Formula, Space group, System, Functional, Remark, Result, experimental value
SrVO2H, P4/mmm, -, rSCAN, -, net moment 0.00 μB/atom, -
V3Ru2, C2/m, -, r2SCAN+rVV10, -, density of states within about 0.4 eV of the Fermi level 0.867 states/eV per atom, -
SbNO2F6, Cmmm, external pressure of 2 GPa, r2SCAN+D3(BJ), -, median energy of the optical transitions 11.79 eV, -
Cs2TlBr3 (cesium thallium bromide), Immm, -, PET-OMat-S (machine-learned potential), -, bulk modulus 12 GPa, -
MgMoN2 (magnesium molybdenum nitride), R-3m, -, r2SCAN+D3(BJ), -, volume 9.7 Å³/atom, "MgMoN2 (P63/mmc): volume = 9.68 Å³/atom (298 K, diffraction)"
ordered Ga0.8Al0.2As, I-4, -, HSE06@PBE, -, calculated band gap 1.53 eV, "Ga0.8Al0.2As (alloy, F-43m): band gap = 1.7 eV (film, host layers of quantum well solar cell)"
Sr3Sb2O8, R-3m, -, r2SCAN meta-GGA, -, calculated smallest direct gap 3.350 eV, -
LuZnPO, R-3m, -1.2% uniaxial strain along [0001], r2SCAN meta-GGA, -, volume 15.7 Å³/atom, -
magnesium carbodiimide, R-3m, -2% [0001] uniaxial strain, r2SCAN+rVV10, -, "hole mass (harmonic mean over directions) 1.134 m_e; energy relative to the unstrained cell 5.227 meV/atom; uniaxial stress, positive in tension -7.549 GPa", -
CCl3F3Ge, C2/m, -, rVV10, doubtful, mean electron mass 2.02 m_e, -
Tl2MgBr2Cl2, I4/mmm, -, DFT (PBEsol), -, elastic constant C13 15.98 GPa; elastic constant C33 46.76 GPa; elastic constant C44 4.73 GPa; Poisson's ratio (Hill average) 0.337; longitudinal speed of sound in a polycrystal 2.693 km/s; transverse speed of sound in a polycrystal 1.335 km/s, -
C5FeO5, C2/c, -, rVV10, -, volume 15.2 Å³/atom, volume = 16.01 Å³/atom (diffraction)